Benchmark for Ag2Hg7P8Br6 (C2/m)

Volume
- calculated, r²SCAN: 24.84 Å³/atom
- lab: 24.31 Å³/atom (173 K, diffraction)